Calculated properties

Formula, Symmetry, System, Functional, Remark, Result, experimental value
tetragonal lithium manganese(III) oxide, "I4₁/amd, tetragonal", -, r²SCAN, -, crystal density 4.25 g/cc; ΔE vs. competing phases 18 meV atom⁻¹; E_coh 4.81 eV atom⁻¹, "LiMnO2 (orthorhombic, Pmmn): density 4.2 g/cm³"
CaPb₂Sb₂, "R3̄m, rhombohedral", -, r²SCAN, -, volume per atom 34 Å3/atom, -
arsenic triselenide (As₂Se₃), "C2/m, monoclinic", -, r²SCAN+rVV10, -, computed band-gap energy 0.7 eV, "As2Se3 (amorphous): optical gap 1.73 eV (300 K, bulk glass)"
(101̄0) CaIr₃B₂ surface, "P6/mmm, hexagonal", -, r²SCAN, -, surface formation energy 2.2 J m⁻², -
Ca₃Ga₂O₆, "P2₁/c, monoclinic", -, HSE06, -, ΔE_f -2.5 eV atom⁻¹, -
Zr3Co2, C2/m, -, r²SCAN, -, ΔE_f -0.2 eV atom⁻¹, -
BiGaO3, Pcca, -, r²SCAN+rVV10, -, ΔE_f -1.7 eV atom⁻¹, -
NaLi₂Cu(CO₃)(PO₄), "P2₁/m, monoclinic", -, r²SCAN+U, -, crystal density 3.12 g/cc; ΔE vs. competing phases 31 meV atom⁻¹, -
TiSn₇O₁₆, "Immm, orthorhombic", -, r²SCAN, -, G-modulus 100 GPa; tensile modulus 259 GPa, -
Zn₂Sn₂Sb₃P, "C2, monoclinic", -, r²SCAN+rVV10, -, volume per atom 29 Å3/atom, -
Co₁₀RuB₃, "Fm3̄m, cubic", -, r²SCAN, -, maximum local magnetic moment 1.66 μB; magnetisation μ_0M 1.19 T; absolute spin polarisation at the Fermi level 27 %; FM stabilisation energy against the most favourable competing order 89.1 meV per magnetic atom, -
(101̄) TlBiP₂S₆ surface, "P2₁, monoclinic", -, r²SCAN+rVV10, -, ionization energy 6.2 eV, -
MgZnSi2P4, I-4, -, AFQMC on cohesion (with the RPA's size correction), -, E_coh (AFQMC) 3.76 eV atom⁻¹; ratio of the correlation contribution to the total cohesive energy 45 %, -
Ti3NbC4, R-3m, -, r²SCAN, -, volume per atom 10 Å3/atom, -
Sr₃CaTi₄O₁₂, "Pm, monoclinic", -, HSE06, -, computed band-gap energy 3.6 eV, -
Fe3Co, P4/mmm, (221) surface, r²SCAN, -, surface formation energy 2.8 J m⁻², -
La₃RhPd, "P2₁/c, monoclinic", -, r²SCAN, -, G-modulus 12 GPa; tensile modulus 34 GPa, -
Mg3FeO6, P1, -, r²SCAN, -, bulk modulus B 137 GPa, -
LiLa2RuO6, P21/c, -, r²SCAN, -, maximum local magnetic moment 1.55 μB; magnetisation μ_0M 0.00 T; FM stabilisation energy against the most favourable competing order -16 meV per magnetic atom, "ordered moment 2.2 μB (for Ru, give or take 0.2, by neutron diffraction)"
chromium vanadate-III, -, -, spin-polarised G0W0 from HSE06, -, energy of the lowest unoccupied d state relative to the CBM (G0W0 on HSE06) 0.00 eV, -
scandium thiophosphate (ScPS₄), "P1̄, triclinic", neutral sulfur vacancy, r²SCAN+rVV10 with the RPA's correction, -, "formation energy of a neutral vacancy of the highest-electronegativity element, including the random phase approximation correction 1.55 eV", -
Ca2ScRuO6, P21/c, -, r²SCAN, -, ΔE_f -2.8 eV atom⁻¹, -
Mn4Al3, C2/m, -, r²SCAN, -, crystal density 4.94 g/cc; ΔE vs. competing phases 112 meV atom⁻¹; E_coh 3.56 eV atom⁻¹; density of states at the Fermi level 0.75 per eV per atom, -
rock-salt CaTe, Fm-3m, -, r²SCAN, -, computed band-gap energy 2.0 eV, optical gap 4.1 eV
zircon-type LuCrO₄, -, -, HSE06, -, net magnetic moment μ 0.0 μ_B/atom, -
(100) RbPb₂F₅ surface, "I4/mcm, tetragonal", -, r²SCAN+rVV10, -, surface formation energy 0.3 J m⁻², -
B20-type manganese monogermanide, -, "u: 6.4, double counting: fixed, bands: r2scan, kelvin: 600", "r²SCAN+DMFT at 600 K with U = 6.4 eV and a fixed double counting, paramagnetic", -, computed paramagnetic-phase band gap from dynamical mean-field theory 0.0 eV; largest PM-state long-lived site magnetic moment along one axis calculated with DMFT 1.91 μB; max. local √⟨m_z²⟩ (DMFT) 2.66 μB, "MnGe (P213): band gap 0 eV (a metal, no gap)"
Bi₅Fe₂O₁₂, "C2/m, monoclinic", -, r²SCAN+U, the magnetic order is undecided, maximum local magnetic moment 3.93 μB; magnetisation μ_0M 0.41 T; absolute spin polarisation at the Fermi level 96 %; FM stabilisation energy against the most favourable competing order 0.0 meV per magnetic atom, -
La₂Cu₆P₅, "I4/mmm, tetragonal", -, r²SCAN, -, ΔE_f -0.7 eV atom⁻¹, -
Ge₃Se₂S, "P3m1, trigonal", "light: sun, lifetime: 1, gap: HSE06, bands: semilocal", AMSET (on r²SCAN's bands), -, electron mobility μ_n in the solar cell 187.9 cm2/V·s; μ_h in the photovoltaic cell 93.0 cm2/V·s, -
(112̄1) BaIr₂In₃ surface, "P6/mmm, hexagonal", -, r²SCAN+rVV10, -, surface formation energy 0.8 J m⁻², -
Mg₂ZnP₂, "P3m1, trigonal", -, LAK, -, crystal density 3.16 g/cc; ΔE vs. competing phases 41 meV atom⁻¹, -